## rock-salt KF, at a pressure of 10 GPa
GW (G0W0@PBE) results
theoretical VBM–CBM gap: 10.89 eV
measured: KF (Fm-3m) at ambient pressure: optical gap 9.8 eV (lowest absorption peak)